monoclinic Rb$_{2}$AsGeH (No. 11) by HSE06 -> calculated smallest direct gap 0.942 eV
orthorhombic Pb$_{2}$SnS$_{3}$ (No. 71), relaxed from Immm by HISS -> calculated smallest direct gap 0.527 eV
orthorhombic K$_{8}$NaLi$_{3}$P$_{4}$ (No. 44) by GW (G0W0 from r2SCAN) -> calculated smallest direct gap 1.361 eV
tetragonal Pb$_{2}$KCuS$_{2}$F$_{2}$ (No. 115) by TM -> calculated smallest direct gap 1.554 eV
rhombohedral InGaMgO$_{4}$ (No. 160) by r²SCAN -> calculated smallest direct gap 2.854 eV
rhombohedral Sb$_{2}$S$_{3}$ (antimony sulfide) (No. 167) by HSE06 (remark: doubtful: it relaxed to a cell whose proportions differ from the given one's by over 8%) -> calculated smallest direct gap 1.937 eV; vs experiment: Sb2S3 (Pnma): smallest direct gap 1.72 eV (single crystal, direct, optical absorption)
orthorhombic InS (indium monosulfide) (No. 58), uniaxially strained by -1.5% along [100] by r²SCAN -> calculated smallest direct gap 2.091 eV; vs experiment: unstrained InS (orthorhombic, Pnnm): smallest direct gap 2.58 eV (single crystal, 10 K, optical absorption)
monoclinic Y$_{5}$InN$_{6}$ (No. 10) by LDA -> calculated smallest direct gap 0.572 eV